Calculated properties

formula, space group, case, experimental value, functional, remark, result
cubic BAs, Fm-3m, -, -, PW91, -, DOS within ~0.2 eV of EF 0.397 states/eV per atom; avg. Fermi velocity vF 12.16 10⁵ m/s
monoclinic Si3GeSn2, Cm, -, -, PBEsol, -, lattice constant a 21.32 Å; b lattice parameter 4.127 Å; cell parameter along the c axis 7.166 Å; ρ_calc 4.403 g/cm^3; avg. NN distance rNN 2.457 Å; cell angle beta (conventional cell) 109.4 degrees
trigonal Cd3SeTe2, P3m1, -, -, r²SCAN, -, formation energy per atom -0.6 eV per atom
rhombohedral gallium aluminum sulfide (GaAlS3), R-3c, -, -, PBEsol, -, volume per atom 18 Å^3/atom
gamma-TiCu, P4/nmm, "+1.5% uniaxial strain along [110], other dimensions held", -, PBEsol, -, DOS within ~0.2 eV of EF 0.608 states/eV per atom; avg. Fermi velocity vF 3.851 10⁵ m/s; strain-induced change in total energy 1.774 meV per atom
monoclinic manganese tin nitride (MnSnN2), C2/m, -, -, r²SCAN, doubtful: it includes the strain energy of another functional's geometry, formation energy per atom -0.1 eV per atom
cubic tin iron tantalum oxide (Sn2FeTaO6), Fm-3m, -, -, SevenNet-l3i5 (machine-learned potential), not the ground state, volume per atom 13 Å^3/atom
monoclinic BAl7N8, Pm, -, -, PBE, -, ρ_calc 3.220 g/cm^3; avg. NN distance rNN 1.814 Å; lattice constant a 5.318 Å; b lattice parameter 3.076 Å; cell parameter along the c axis 9.830 Å; cell angle beta (conventional cell) 90.35 degrees
B2PN, -, sheet, -, PBE, -, electron affinity χ 3.2 eV
monoclinic lanthanum scandium yttrium oxide (La2ScYO6), P2_1/c, -, -, PBE, doubtful: it includes the strain energy of another functional's geometry, formation energy per atom -3.5 eV per atom
rhombohedral magnesium cadmium tin oxide (MgCdSn2O6), R3, "+2% (0001) biaxial strain, out-of-plane dimension fixed", -, PW91, -, computed energy gap 1.4 eV
tetragonal CoWGe2Si2, P4/mmm, in the WMoGe2Si2 lattice, -, PBE, -, DOS within ~0.2 eV of EF 0.378 states/eV per atom
rhombohedral SiGe, R-3m, -, -, LDA, -, lowest zone-center optical phonon frequency (negative if imaginary) 87.55 cm^-1
tetragonal NbHfGe2O8, P-4m2, at 3 gigapascals, -, PBE, -, lattice constant a 3.474 Å; cell parameter along the c axis 10.64 Å; ρ_calc 7.042 g/cm^3; avg. NN distance rNN 1.950 Å; shortest center-to-vertex distance in the Hf coordination polyhedron 1.992 Å; longest Hf–neighbour distance in the first coordination sphere 1.992 Å
monoclinic gallium aluminum sulfide (GaAl3S6), Cm, -, -, SevenNet-0 (machine-learned potential), -, volume per atom 19 Å^3/atom
LaHfNO2, Pmma, on the lattice of LaTiNO2, -, PBEsol, -, hole eff. mass (directional harmonic avg.) 0.479 m0
w-BN, -, +1.2% uniaxial strain parallel to [1-100], "unstrained BN (hexagonal, AA' stacking, P63/mmc): highest zone-centre phonon 1366 cm⁻¹ (Raman spectroscopy)", PBE, without LO-TO splitting, highest optical phonon frequency at Γ 1104 cm^-1
MgZnSe2, R3m, -1.5% uniaxial strain along [0001], -, HSE06@PBE, -, computed energy gap 2.6 eV
monoclinic indium copper oxide (InCu7O4), P2/m, "+3% (100) biaxial strain, out-of-plane dimension fixed", -, PBE0, -, computed direct band gap 2.478 eV
orthorhombic InGaAsSb, Pmm2, -, -, PBEsol, -, isotropic shear modulus μ (Hill approximation) 27.60 GPa; VRH Young's modulus 70.52 GPa
orthorhombic tantalum tin sulfide (TaSnS4), Cmmm, at 3 gigapascals, -, PBEsol, -, volume per atom 21 Å^3/atom
tetragonal magnesium cadmium zinc sulfide (Mg2CdZnS4), P4mm, -, -, RPBE+D3+U, -, average electron effective mass 0.32 m0
orthorhombic GeSnO4, Cmmm, -, -, PBEsol, -, lowest zone-center optical phonon frequency (negative if imaginary) 116.4 cm^-1
rhombohedral Sn2SSe, R-3m, "R-3m site ordering, fraction of unlike pairs = 12%", -, PET-OMAD-S (machine-learned potential), -, formation energy per atom -0.5 eV per atom
K2NiF4-type Ba2RuO4, I4/mmm, -1% uniaxial strain along [100], -, PBE, -, DOS within ~0.2 eV of EF 0.557 states/eV per atom; strain-induced change in total energy 0.339 meV per atom; uniaxial stress σ (positive in tension) -0.952 GPa
Ge7Si5, Cm, -1.2% biaxial strain in the (001) plane, -, PET-OMat-S (machine-learned potential), -, volume per atom 22 Å^3/atom
Ga4TeSeS2, P3m1, -, -, LDA, -, C33 33.13 GPa; C44 9.29 GPa
GaAlN2, P3m1, "-2.4% biaxial strain in the (11-20) plane, other dimensions held", -, PBE0@PBE, -, computed energy gap 4.9 eV
BiSbS3, -, atomically thin sheet, -, r²SCAN, -, computed energy gap 1.1 eV
rhombohedral lanthanum scandium ruthenium oxide (LaSc2RuO6), R3, under +2.25% shear between [0001] and [1-100], -, r²SCAN, -, net spin moment 0.1 μB/atom
rhombohedral indium gallium aluminum antimonide (In2GaAlSb4), R3m, "+3% (0001) biaxial strain, out-of-plane dimension fixed", -, PBEsol, -, strain-induced change in total energy 18.48 meV per atom; mean in-plane normal stress in the tension-positive convention 2.915 GPa
rhombohedral indium gallium aluminum arsenide (In2Ga2AlAs5), R3m, (0001) in-plane biaxial strain of +2%, -, GFN1-xTB (tight binding), -, volume per atom 25 Å^3/atom